With r²SCAN, we obtain for the S_{P} defect (next to 6 Mn and 3 Ni) in hexagonal NiMnP (P-62m) (1 in 9) a density of electronic states g(E) within roughly 0.4 eV on either side of the Fermi level of 0.469 states/eV per atom, a spin polarisation of the electronic states near the Fermi level of -0.79 %, a net spin magnetisation per cell of 33.35 Bohr magnetons and a maximum atom-resolved spin moment of 3.576 Bohr magnetons. Calculations on the Si_{Ga} defect in rhombohedral GaInNSb (R3m) (1 in 7) with r²SCAN yield a density of electronic states g(E) within roughly 0.4 eV on either side of the Fermi level of 0.177 states/eV per atom. With PBEsol, we obtain for PdNi (P-6m2) a lattice parameter a of 2.656 Å and a c-axis lattice parameter of 4.173 Å. With PBE, we obtain for a (111) slab of Ta (about 10 Å thick, with Ti for the outermost Ta) an electron work function of 3.5 eV. With PW91, we obtain for a (11-20) slab of TaB2 (about 9 Å thick, with Mo for the outermost Ta) an electron work function of 5.3 eV. With PBE+D3(BJ), we obtain for the (001) surface of CdO (Fm-3m) (21.5 Å film) an electron work function of 5.0 eV. With PBE, we obtain for the (110) surface of zinc-blende CdTe (F-43m) (9.4 Å film) a surface formation energy of 0.2 J m-2. With r²SCAN, we obtain for the v_{O}^0 defect (site 4 of 4) in orthorhombic Ru3WO8 (Pmmm) (24-atom cell) a mean outward NN displacement Δr around the defect of -0.197 Å. Calculations on gamma-Ca3P2O8 with PBEsol yield a calculated largest energy gap near the Fermi level of 5.546 eV and a calculated E_LUMO − E_HOMO of 5.546 eV. With r²SCAN, we obtain for the Mo_{i}^0 defect in trigonal MoWSSe3 (P3m1) (24-atom cell, from the pure elements) (remark: doubtful: it includes the strain energy of another functional's geometry) an E_f of 4.4 eV. Calculations on a free-standing 2D crystal of trigonal ZrSeTe (P3m1) (4 layers) with PBE+D3(BJ) yield a mean nearest-neighbor separation of 2.747 Å, a height difference Δz between the highest and lowest atoms of 22.46 Å and an average spacing between adjacent layers of 6.343 Å. Calculations on cubic W (Im-3m) with LDA yield a volume of 15 Å^3/atom. Experiment gives W (Im-3m) a volume of 15.85 Å³/atom (298 K, diffraction). Calculations on BaCa5 (C2/m) with r²SCAN yield a lattice parameter a of 6.954 Å, a cell parameter along the b axis of 12.14 Å, a c-axis lattice parameter of 6.957 Å, a density of 2.014 g/cc, a mean nearest-neighbor separation of 3.965 Å and an average nearest-neighbor distance around Ba (CN = 12) of 4.050 Å. With PW91, we obtain for the As_{Se} defect in trigonal Zn2MgS2Se (P3m1) (under +1.5% of biaxial strain in the (0001) plane (on the ordered crystal's own axes), 1 in 4) (remark: doubtful: it includes the strain energy of another functional's geometry) an energy of substitution of 2.0 eV. With PET-OMat-S+D3(BJ) (machine-learned potential), we obtain for cubic Mn2RbKF6 (Fm-3m) (remark: not the ground state) a volume of 15 Å^3/atom. With PBE, we obtain for tetragonal ZnS (I-4m2) (under -1.2% of biaxial strain in the (001) plane) a lattice parameter a of 3.804 Å and a c-axis lattice parameter of 5.534 Å. With PBE, we obtain for the (101) surface of L10 MnGa (P4/mmm) (6.5 Å film) a density of electronic states g(E) within roughly 0.2 eV on either side of the Fermi level of 0.694 states/eV per atom, a spin polarisation of the electronic states near the Fermi level of -23.94 % and a maximum atom-resolved spin moment of 2.908 Bohr magnetons. Calculations on the monoclinic Cd4S3Se(010) surface (Cm) (6.4 Å film) with PBE yield a surface formation energy of 0.3 J m-2. Calculations on triclinic NbTaPN (P1) with PBEsol yield an enthalpy of formation of -0.9 eV/atom. With r²SCAN+D3(BJ), we obtain for a sheet of CrSiTe3 (R-3) (1 layer) an energy of cleavage of 0.3 J m-2. Calculations on the 2H-GaSb(10-10) surface (3.7 Å film) with WC yield a calculated minimum vertical band gap of 1.556 eV. When GaSb (P63mc) is measured, the band gap is 0.84 eV (nanostructure, monochromated valence EELS onset). Calculations on the orthorhombic NiCoFe2(110) surface (Pmmm) (3.9 Å film) with LDA yield a mean nearest-neighbor separation of 2.318 Å, a slab thickness d between the centres of the outermost atoms of 2.199 Å and a shortest interatomic distance d_min of 2.307 Å. Calculations on a free-standing 2D crystal of orthorhombic Ge2PBr (Pmn21) (2 layers) with PBE yield a CBM depth below vacuum of 4.3 eV. With PBE, we obtain for Si9Ge3N16 (P1) a lattice parameter a of 5.740 Å, a cell parameter along the b axis of 7.924 Å and a c-axis lattice parameter of 7.944 Å. With r²SCAN, we obtain for cubic SiGe7 (P-43m) a volume of 22 Å^3/atom. With GFN1-xTB (tight binding), we obtain for orthorhombic Ge7Sn2Si (Imm2) a bulk modulus K of 70 GPa. Calculations on the v_{Si}^0 defect in monoclinic ScLuSi2O7 (C2) (33-atom cell) with PBEsol (remark: doubtful) yield a net spin magnetisation per cell of 4 Bohr magnetons and a maximum atom-resolved spin moment of 0.903 Bohr magnetons. With MACE-MPA-0 (machine-learned potential), we obtain for triclinic MgGe2O5 (P-1) a Debye temperature from elastic constants of 604.8 K. With LDA, we obtain for the orthorhombic Al4GaP5(100) surface (Imm2) (7.7 Å film) (remark: doubtful: it includes the strain energy of another functional's geometry) a surface formation energy of 1.1 J m-2. With PET-OMat-S+D3(BJ) (machine-learned potential), we obtain for Sc3Y2AlN6 (C2) a bulk modulus K of 172 GPa. With PBEsol, we obtain for trigonal MoWN2 (P3m1) a lattice parameter a of 2.906 Å and a c-axis lattice parameter of 6.321 Å. With SCAN, we obtain for TaSi2 (P3112) a density of electronic states g(E) within roughly 0.4 eV on either side of the Fermi level of 0.289 states/eV per atom.